First-principles data

Task: estimate the DFT (PBEsol) result for ThC (thorium monocarbide) [Fm$\bar{3}$m] (in the ThN lattice).
Answer: elastic constant C44 70.54 GPa, Poisson's ratio (Hill average) 0.314, longitudinal speed of sound in a polycrystal 4.963 km/s, transverse speed of sound in a polycrystal 2.587 km/s and elastic Debye temperature 336.2 K
As measured, unstrained ThC (Fm-3m) has a Debye temperature of 262 K (calorimetric, heat capacity).

Q: What does DFT (PBE) give for HfSiC$_{2}$ [P3m1]?
A: The electron effective mass is 0.77 m_e.

Q: What does DFT-LDA give for MnCo$_{3}$ intermetallic [Pm$\bar{3}$m]?
A: The density of states within about 0.2 eV of the Fermi level is 1.324 states/eV per atom, the mean Fermi velocity is 2.905 10⁵ m/s, the spin polarisation near the Fermi level is 35.48 % and the largest spin moment on one atom is 1.689 μB.
Experimentally, Co0.75Mn0.25 (alloy, Fm-3m) has an ordered moment of 0.6 μB (for Co, average moment).

Task: estimate the DFT (PBEsol) result for the indium aluminum nitride InAl$_{3}$N$_{4}$ [P3m1] (-1.2% axial strain in the [0001] direction) (remark: without LO-TO splitting).
Answer: highest zone-center phonon 814 cm-1

Q: What does PET-MAD-S 1.6 (machine-learned potential) give for CdSe (cadmium selenide) [P3$_{2}$21]?
A: The shear modulus (Hill average) is 19.11 GPa, the Young's modulus (Hill average) is 50.21 GPa, the elastic constant C11 is 64.91 GPa, the elastic constant C12 is 26.30 GPa, the elastic constant C13 is 36.41 GPa and the elastic constant C33 is 82.75 GPa.
Measurements on CdSe (P63mc) find a shear modulus of 15.3 GPa and a Young's modulus of 50 GPa.

Q: What does DFT (PBE) give for the magnesium zinc oxide MgZnO$_{2}$ [R3m] (-1.5% equibiaxial strain in (0001))?
A: The strain normal to the (0001) plane is 1.033 %.

Q: What does DFT (PBE) give for a sheet of TaWS4 (+3% uniaxial strain along a shortest lattice vector)?
A: The work function is 5.84 eV.

Q: What does DFT-LDA give for MgTiO$_{3}$ (magnesium metatitanate) [Cm]?
A: The electron effective mass is 3.03 m_e.

Q: What does HSE06 hybrid DFT give for the lutetium lanthanum tantalum oxide LuLaTa$_{2}$O$_{8}$ [P2]?
A: The calculated smallest direct gap is 5.740 eV.

Task: estimate the DFT (PBE) result for W$_{6}$PdZn intermetallic [P4/mmm] (-2.4% [110] uniaxial strain, lateral dimensions fixed).
Answer: density of states within about 0.2 eV of the Fermi level 0.594 states/eV per atom, energy relative to the unstrained cell 12.97 meV/atom and uniaxial stress, positive in tension -11.20 GPa

Q: What does DFT (PBEsol) give for CoAg intermetallic [P$\bar{6}$m2]?
A: The density of states within about 0.2 eV of the Fermi level is 1.144 states/eV per atom, the mean Fermi velocity is 3.054 10⁵ m/s, the spin polarisation near the Fermi level is -73.28 % and the largest spin moment on one atom is 1.809 μB.

Task: estimate the PET-OMat-S (machine-learned potential) result for SrAgOF [P4/nmm] (external pressure of 2 GPa).
Answer: volume 15.6 Å³/atom

Task: estimate the GFN1-xTB (tight binding) result for NbW3S3Se5 [Pm] (+1.2% biaxial strain in the (001) plane).
Answer: volume 18.2 Å³/atom

Task: estimate the SevenNet-l3i5 (machine-learned potential) result for OsSbS [P2$_{1}$/c] (+3% axial strain in the [100] direction).
Answer: volume 19.2 Å³/atom

Q: What does DFT (PBE) give for Zn3SSeTe [Imm2, #44]?
A: The formation energy is -0.62 eV/atom.

Task: estimate the r2SCAN meta-GGA result for CoPt$_{2}$Ni intermetallic [Pmmm] (+3% equibiaxial strain in (100)).
Answer: magnetic moment 0.91 μB/atom

Task: estimate the DFT (PBE) result for ScAlO$_{3}$ (scandium aluminate) [R32] (+2% biaxial strain parallel to (0001), zero out-of-plane strain).
Answer: calculated smallest direct gap 4.088 eV

Task: estimate the DFT (PBEsol) result for TiNbO4 [I-4m2].
Answer: magnetic moment 0.10 μB/atom

Task: estimate the HSE06 hybrid DFT result for InN (indium(III) nitride) [P6$_{3}$/mmc].
Answer: calculated band gap 0.35 eV
As measured, InN (wurtzite, P63mc) has a band gap of 0.67 eV (300 K).

Q: What does vdW-DF give for Li$_{3}$Zn$_{2}$Bi$_{2}$ intermetallic [C2/m]?
A: The formation energy is -0.29 eV/atom.

Task: estimate the MACE-MPA-0 (machine-learned potential) result for ScCu2InO4 [C2/m] (-1.5% biaxial strain in the (001) plane).
Answer: volume 13.6 Å³/atom

Q: What does Tersoff (force field) give for Ge$_{3}$Si [R$\bar{3}$m] (+1% equibiaxial strain in (0001)) (remark: without LO-TO splitting)?
A: The highest zone-center phonon is 494 cm-1.

Task: estimate the GW (G₀W₀@PBE) result for Sc2InN3 [P-3m1].
Answer: calculated band gap 2.02 eV

Task: estimate the rev-vdW-DF2 result for Ge$_{2}$SSe [P2$_{1}$/m].
Answer: volume 22.2 Å³/atom

Task: estimate the DFT (PBE) result for DyV$_{2}$Ni$_{10}$ intermetallic [Immm].
Answer: volume 12.3 Å³/atom

Task: estimate the PBE+SOC result for ScBN$_{2}$ [Pmn2$_{1}$].
Answer: calculated smallest direct gap 0.807 eV

Q: What does DFT (PBE) give for BiNiO$_{3}$ (bismuth nickelate) [R3c] (+3% equibiaxial strain in (11$\bar{2}$0))?
A: The magnetic moment is 0.17 μB/atom.

Q: What does MEAM (force field) give for FeCoNi$_{2}$ intermetallic [R3m]?
A: The lowest optical phonon at the zone centre (negative if imaginary) is 94.26 cm⁻¹.

Task: estimate the DFT (PBE) result for MoCr3O8 [Pm].
Answer: magnetic moment 0.61 μB/atom

Task: estimate the DFT (PBE) result for LuAgSSe [I41md].
Answer: formation energy -1.18 eV/atom

Task: estimate the DFT (PBEsol) result for the lanthanum aluminum carbide La$_{3}$AlC [Pm$\bar{3}$m] (+3% biaxial strain parallel to (001), zero out-of-plane strain).
Answer: density of states within about 0.2 eV of the Fermi level 0.792 states/eV per atom

Q: What does HSE06@PBE give for the cesium lithium lead chloride CsLiPb$_{2}$Cl$_{6}$ [P4/mmm] (external pressure of 1.5 GPa)?
A: The calculated smallest direct gap is 2.805 eV.